{"formula": "TiMoN2", "sg": "Pmm2", "xc": "LDA", "formation energy per atom [eV atom⁻¹]": -1.52}
{"formula": "hexagonal ordered InSe0.5S0.5", "sg": "No. 187", "xc": "vdW-DF-C09", "volume [A^3/atom]": 27.6}
{"formula": "tetragonal yttrium orthoaluminate", "sg": "No. 140", "xc": "r²SCAN", "structural energy difference relative to the R-3c form [meV atom⁻¹]": 18.67}
{"formula": "half-Heusler TaFeSb", "sg": "No. 216", "case": "(001) in-plane biaxial strain of +1%", "xc": "GW (G₀W₀@PBE)", "theoretical Eg [eV]": 0.53, "measured": "unstrained TaFeSb (F-43m): band gap = 0.53 eV (room-temperature FTIR reflectance)"}
{"formula": "orthorhombic chromium diantimonide", "sg": "No. 43", "xc": "LDA", "net spin moment [μB per atom]": 0.00, "measured": "CrSb2 (I4/mcm): saturation moment per atom = 0.4 μB (saturation moment)"}
{"formula": "GaAl5P6", "sg": "P3m1", "xc": "GFN1-xTB (tight binding)", "volume [A^3/atom]": 21.6}
{"formula": "cubic palladium", "sg": "No. 225", "xc": "AM05", "single-crystal elastic constant C44 [GPa]": 76.74, "measured": "C44 = 71.7 GPa (single crystal, 300 K, adiabatic)"}
{"formula": "Al4PAs2Sb", "sg": "Pm", "case": "-2.25% biaxial strain in the (010) plane, other dimensions held", "xc": "PET-OMAD-S (machine-learned potential)", "strain energy [meV atom⁻¹]": 12.29, "mean in-plane stress σ∥ (positive = tensile) [GPa]": -3.860}